Simulation summary

When orthorhombic Y5BTe2 [No. 55] is calculated with r²SCAN+rVV10, the plasma frequency is 1.80 eV, the rms Fermi velocity is 2.39 ×10⁵ m/s, the resistivity times mean free path is 38.5 ×10⁻¹⁶ Ω m², the lowest plasma frequency is 1.55 eV, the highest plasma frequency is 2.05 eV and the resistivity times mean free path along best axis is 29.6 ×10⁻¹⁶ Ω m².
We ran r²SCAN+rVV10 on orthorhombic Cs2PdBrCl3 [No. 38] and found that its mean Bader basin volume (Cs) is 37.3 Å³, its mean Bader basin volume (Pd) is 24.2 Å³, its mean Bader basin volume (Br) is 38.6 Å³ and its mean Bader basin volume (Cl) is 32.0 Å³.
When orthorhombic Am3CmV4O16 [No. 21] is calculated with r²SCAN, the electron mass (along a) is 20 m_e and the electron mass (along b) is 30 m_e.
We ran r²SCAN on HfPd2Au6 [C2/m] and found that its states at Fermi level with spin-orbit coupling is 0.32 per eV per atom.
We ran r²SCAN+U+rVV10 on tetragonal Rb2MnI2Br4 [No. 139] and found that its nearest neighbours (Mn–Br) is 2.50 Å, its nearest neighbours (Mn–I) is 2.77 Å and its nearest neighbours (Rb–Br) is 3.71 Å.
When tetragonal PdCu2Zn [No. 123] is calculated with r²SCAN, the quadrupole coupling size (Cu) is 18.9 MHz, the highest NQR line (Cu) is 10.1 MHz, the field gradient Vzz (Zn) is 2.67 ×10²¹ V/m², the field gradient's asymmetry (Zn) is 0.00, the quadrupole coupling size (Zn) is 7.89 MHz and the highest NQR line (Zn) is 2.37 MHz.
When tetragonal Mg30NiCoO32 [No. 123] is calculated with r²SCAN+U, the magnetisation is 0.020 T.
When triclinic Cs2Ru(NO)(C2O4)Cl3 [No. 2] is calculated with r²SCAN, the electrons per atom (filled shells, O 2p) is 4.5, the band centre from the valence band top (filled shells, O 2p) is -4.51 eV, the electrons per atom (filled shells, N 2p) is 2.6, the band centre from the valence band top (filled shells, N 2p) is -7.95 eV, the electrons per atom (filled shells, Cl 3p) is 5.5 and the band centre from the valence band top (filled shells, Cl 3p) is -2.21 eV.
When cubic LaFeGa3 [No. 221] is calculated with r²SCAN, the volume is 19.7 Å³/atom.
We ran r²SCAN on orthorhombic YPd5Si2 [No. 71] and found that its nearest neighbours (Pd–Si) is 2.35 Å and its nearest neighbours (Y–Si) is 3.13 Å.
When monoclinic Li4Nb3V3Sb2O16 [No. 8] is calculated with r²SCAN+U, the energy above hull is 134 meV/atom, the density is 4.78 g/cm³ and the formation energy with spin-orbit coupling is -2.397 eV/atom.
When tetragonal YPt5Sb [No. 123] is calculated with r²SCAN, the absorption of a small sphere in water (400 to 700 nm) is 11 μm²/μm³ and the absorption of a small sphere in water (700 to 1350 nm) is 2.3 μm²/μm³.
We ran r²SCAN+rVV10 on triclinic C8H11BO4 [No. 2] and found that its mean Bader basin volume (C) is 10.1 Å³, its mean Bader basin volume (H) is 5.5 Å³, its mean Bader basin volume (B) is 1.9 Å³ and its mean Bader basin volume (O) is 15.2 Å³.
When orthorhombic LaY2PuO8 [No. 65] is calculated with r²SCAN, the hole mass (along a) is 0.36 m_e and the hole mass (along c) is 7.6 m_e.
When trigonal BaCaPt2As2 [No. 164] is calculated with r²SCAN, the mean Bader basin volume (Ba) is 26.1 Å³, the mean Bader basin volume (Ca) is 13.6 Å³, the mean Bader basin volume (Pt) is 27.3 Å³ and the mean Bader basin volume (As) is 23.8 Å³.
When monoclinic Ra6TeS5 [No. 12] is calculated with r²SCAN+rVV10, the mean Bader basin volume (Ra) is 32.9 Å³, the mean Bader basin volume (Te) is 52.9 Å³ and the mean Bader basin volume (S) is 39.8 Å³.
We ran r²SCAN+rVV10 on Cs3Ge2I4Cl3 [Imm2] and found that its energy above hull is 44 meV/atom, its cohesive energy is 3.00 eV/atom, its density is 4.17 g/cm³ and its formation energy with spin-orbit coupling is -1.311 eV/atom.
When the 119Sn Mössbauer effect in orthorhombic ZrSnSe4 [No. 44] is calculated with r²SCAN+rVV10, the isomer shift against CaSnO3 or SnO2 (Sn) is 3.30 mm/s, the quadrupole splitting (Sn) is 1.26 mm/s, the field gradient Vzz (Sn) is -14.7 ×10²¹ V/m² and the field gradient's asymmetry (Sn) is 0.45.
We ran r²SCAN on CrSb2 [Pnnm] and found that its volume is 23.4 Å³/atom. In the lab, it shows a volume of 22.59 Å³/atom (diffraction).
When tetragonal Y4Sb2Te [No. 122] is calculated with r²SCAN+rVV10, the net moment is 0.21 μB/atom.
We ran r²SCAN+U on Ca3MnO4 [Pmmm] and found that its mean electron mass is 0.80 m_e.
When tetragonal Sc5ZrZn4 [No. 123] is calculated with r²SCAN, the states at the Fermi level is 0.86 per eV per atom.
When Fr2(NO2)(NO3) [Ima2] is calculated with r²SCAN, the electrons per atom (filled shells, N 2p) is 2.2, the band centre from the valence band top (filled shells, N 2p) is -7.29 eV, the electrons per atom (filled shells, O 2p) is 4.5 and the band centre from the valence band top (filled shells, O 2p) is -3.88 eV.
When tetragonal Rh4Zn3Si [No. 139] is calculated with r²SCAN, the energy of formation is -0.65 eV/atom.
We ran r²SCAN on orthorhombic La2Cu3Al5 [No. 72] and found that its colour CIELAB (L*) is 77, its colour CIELAB (a*) is 2, its colour CIELAB (b*) is -3 and its colour CIELAB (C*) is 4.
When hexagonal GST225 [No. 164] is calculated with r²SCAN+rVV10, the quadrupole coupling size (Sb) is 7.58 MHz and the highest NQR line (Sb) is 2.27 MHz.
When cubic Au2TiAl [No. 225] is calculated with r²SCAN, the shear modulus is 25.7 GPa, the Young's modulus is 73.1 GPa, the Poisson ratio is 0.42, the density is 11.8 g/cm³, the hydrostatic bulk modulus is 156 GPa and the universal anisotropy index is 13.
We ran r²SCAN on orthorhombic ScHf3N [No. 31] and found that its interband ε2 (3 eV) is 11 and its interband ε2 (5 eV) is 6.4.
We ran r²SCAN on monoclinic Ca2Mg3Ga2 [No. 12] and found that its mean Bader charge (Ca) is 1.31 e, its mean Bader charge (Mg) is 0.94 e and its mean Bader charge (Ga) is -2.73 e.
When monoclinic lanthanum orthotellurate [No. 14] is calculated with r²SCAN, the electron density of states mass is 0.96 m_e, the effective density of conduction states at 300 K is 2.3e+19 per cm³, the distance to the next conduction band is 0.35 eV, the hole mass is 5.7 m_e, the hole density of states mass is 14 m_e and the effective density of valence states at 300 K is 1.3e+21 per cm³.
We ran HSE on orthorhombic barium metasilicate [No. 19] and found that its calculated least direct gap is 6.50 eV and its calculated band gap with spin-orbit coupling is 6.37 eV.
When baddeleyite-type NbON [P21/c] is calculated with r²SCAN, the energy above hull is 0.0 meV/atom, the cohesive energy is 6.68 eV/atom and the density is 6.35 g/cm³.